perovskite SmTiO₃ | r²SCAN+U (remark: without LO-TO splitting) | maximum zone-center phonon frequency (no LO-TO splitting): 648 cm⁻¹
rhombohedral RbK(BH₄)₂ (R3̄m) | r2SCAN (remark: without LO-TO splitting) | maximum zone-center phonon frequency (no LO-TO splitting): 2396 cm⁻¹
orthorhombic GeAs₂ (Pbam) | r²SCAN+rVV10 (remark: without LO-TO splitting) | maximum zone-center phonon frequency (no LO-TO splitting): 299 cm⁻¹
orthorhombic TlCrO₃ (Pnma) | r²SCAN+U (remark: without LO-TO splitting) | maximum zone-center phonon frequency (no LO-TO splitting): 645 cm⁻¹
orthorhombic Cs₂LiCuH₄ (Fddd) | r2SCAN (remark: has imaginary modes; without LO-TO splitting) | maximum zone-center phonon frequency (no LO-TO splitting): 1352 cm⁻¹
2H-AgCoO₂ | r²SCAN+U (remark: without LO-TO splitting) | maximum zone-center phonon frequency (no LO-TO splitting): 689 cm⁻¹
orthorhombic Y₅Ge₄ (Cmce) | r2SCAN (remark: without LO-TO splitting) | maximum zone-center phonon frequency (no LO-TO splitting): 195 cm⁻¹
BaPH (R3m) | r2SCAN (remark: without LO-TO splitting) | maximum zone-center phonon frequency (no LO-TO splitting): 2210 cm⁻¹
monoclinic Cu₂HgGeTeSe₃ (Cm) | r²SCAN+rVV10 (remark: without LO-TO splitting) | maximum zone-center phonon frequency (no LO-TO splitting): 259 cm⁻¹
Ca2LaMoO6 (P21/c) | r²SCAN+U (remark: has imaginary modes; without LO-TO splitting) | maximum zone-center phonon frequency (no LO-TO splitting): 743 cm⁻¹
SrSi(BO3)2 (R-3) | r2SCAN (remark: without LO-TO splitting) | maximum zone-center phonon frequency (no LO-TO splitting): 1266 cm⁻¹
tetragonal RhTaO₄ (I4₁md) | r2SCAN (remark: without LO-TO splitting) | maximum zone-center phonon frequency (no LO-TO splitting): 837 cm⁻¹
monoclinic BaAsSe₂ (C2) | r²SCAN+rVV10 (remark: without LO-TO splitting) | maximum zone-center phonon frequency (no LO-TO splitting): 257 cm⁻¹
monoclinic MnN₂F₂ (C2/m) | r²SCAN+rVV10 (remark: without LO-TO splitting) | maximum zone-center phonon frequency (no LO-TO splitting): 2409 cm⁻¹
trigonal CaInAlF₆ (P312) | r2SCAN (remark: without LO-TO splitting) | maximum zone-center phonon frequency (no LO-TO splitting): 560 cm⁻¹
monoclinic ZrTeSeS (P2₁/m) | r²SCAN+rVV10 (remark: without LO-TO splitting) | maximum zone-center phonon frequency (no LO-TO splitting): 322 cm⁻¹
BaBiF7 (Pa-3) | r2SCAN (remark: without LO-TO splitting) | maximum zone-center phonon frequency (no LO-TO splitting): 546 cm⁻¹
monoclinic SrGeMoO₅ (C2/c) | r²SCAN+U (remark: without LO-TO splitting) | maximum zone-center phonon frequency (no LO-TO splitting): 814 cm⁻¹
monoclinic La₂O₂(SeO₃) (Pc) | r2SCAN (remark: without LO-TO splitting) | maximum zone-center phonon frequency (no LO-TO splitting): 820 cm⁻¹
fibrous red P | r²SCAN+rVV10 (remark: without LO-TO splitting) | maximum zone-center phonon frequency (no LO-TO splitting): 476 cm⁻¹ [lab value: P (orthorhombic A17 black phosphorus, Cmce): highest zone-centre phonon = 467 cm⁻¹ (Raman)]
La2HfO5 (Pnma) | r2SCAN (remark: without LO-TO splitting) | maximum zone-center phonon frequency (no LO-TO splitting): 660 cm⁻¹
Cd4TeSe3 (Pmm2) | r²SCAN+rVV10 (remark: without LO-TO splitting) | maximum zone-center phonon frequency (no LO-TO splitting): 188 cm⁻¹
orthorhombic Li₂BeCl₄ (Pnma) | r2SCAN (remark: without LO-TO splitting) | maximum zone-center phonon frequency (no LO-TO splitting): 604 cm⁻¹
tetragonal Na₅Al₃F₁₄ (P4/mnc) | r2SCAN (remark: has imaginary modes; without LO-TO splitting) | maximum zone-center phonon frequency (no LO-TO splitting): 717 cm⁻¹